{"formula": "Cd2STe", "sg": "R3m, rhombohedral", "xc": "r2SCAN", "lattice constant a [Å]": 4.394, "lattice constant c [Å]": 21.62, "density [g/cm³]": 5.299, "mean distance to the nearest neighbour [Å]": 2.623, "shortest distance between two atoms [Å]": 2.540}
{"formula": "AuLaS2", "sg": "Pc, monoclinic", "case": "Se_S defect (next to 2 Au), on 1 of 16 sublattice sites", "xc": "HSE06", "lattice constant a [Å]": 4.489, "lattice constant b [Å]": 9.347, "lattice constant c [Å]": 7.146, "mean distance from the doped site to its 2 nearest neighbours [Å]": 2.413, "change in volume per atom [%]": 0.895}
{"formula": "Rh2Sb", "sg": "Pnma, orthorhombic", "xc": "r2SCAN", "lattice constant a [Å]": 5.795, "lattice constant b [Å]": 4.175, "lattice constant c [Å]": 7.971, "experimental value": "a = 5.736, b = 4.181, c = 7.949 Å (diffraction, on the paper's own axes)"}
{"formula": "FePd3", "sg": "I4/mmm, tetragonal", "case": "Ni_Fe defect, on 1 of 8 sublattice sites", "xc": "r2SCAN", "lattice constant a [Å]": 3.874, "lattice constant c [Å]": 7.646, "mean distance from the doped site to its 12 nearest neighbours [Å]": 2.726, "change in volume per atom [%]": -0.346}
{"formula": "γ-indium(II) selenide", "case": "Pt_In defect (site 2 of 2), on 1 of 14 sublattice sites", "xc": "r²SCAN+rVV10", "lattice constant a [Å]": 4.029, "lattice constant c [Å]": 24.93, "mean distance from the doped site to its 4 nearest neighbours [Å]": 2.486, "change in volume per atom [%]": -1.099}
{"formula": "AlGaIn4Sb6", "sg": "P3m1, trigonal", "xc": "r2SCAN", "lattice constant a [Å]": 4.543, "lattice constant c [Å]": 22.26}
{"formula": "Ge3SiSn", "sg": "R3m, rhombohedral", "case": "Sb_Sn defect (site 1 of 2), on 1 of 6 sublattice sites", "xc": "r2SCAN", "lattice constant a [Å]": 4.107, "lattice constant c [Å]": 50.63, "mean distance from the doped site to its 4 nearest neighbours [Å]": 2.635, "change in volume per atom [%]": 0.606}
{"formula": "GaPSr", "sg": "Pnma, orthorhombic", "xc": "r2SCAN", "lattice constant a [Å]": 7.270, "lattice constant b [Å]": 4.601, "lattice constant c [Å]": 8.728, "density [g/cm³]": 4.284, "mean distance to the nearest neighbour [Å]": 2.640, "shortest distance between two atoms [Å]": 2.454}
{"formula": "anti-K2NiF4-type Br2K4O", "xc": "PBEsol", "lattice constant a [Å]": 5.129, "lattice constant c [Å]": 16.39, "density [g/cm³]": 2.560, "mean distance to the nearest neighbour [Å]": 2.763, "mean distance from K to its nearest neighbour [Å]": 2.551, "experimental value": "a = 5.145, c = 16.527 Å (anti-K2NiF4 type)"}
{"formula": "BaCuSi", "sg": "P-6m2, hexagonal", "xc": "r2SCAN", "lattice constant a [Å]": 4.154, "lattice constant c [Å]": 5.043, "density [g/cm³]": 5.044, "mean distance to the nearest neighbour [Å]": 2.759, "shortest distance between two atoms [Å]": 2.399}
{"formula": "CoN3Ra", "sg": "C2/m, monoclinic", "xc": "r2SCAN", "lattice constant a [Å]": 11.45, "lattice constant b [Å]": 4.510, "lattice constant c [Å]": 7.800, "density [g/cm³]": 5.494, "mean distance to the nearest neighbour [Å]": 1.730, "β of the conventional cell [°]": 101.1}
{"formula": "BaZnTe2O7", "sg": "Ama2", "xc": "r2SCAN", "lattice constant a [Å]": 5.560, "lattice constant b [Å]": 15.40, "lattice constant c [Å]": 7.322, "experimental value": "a = 5.55, b = 15.316, c = 7.31 Å (296 K, diffraction, on the paper's own axes)"}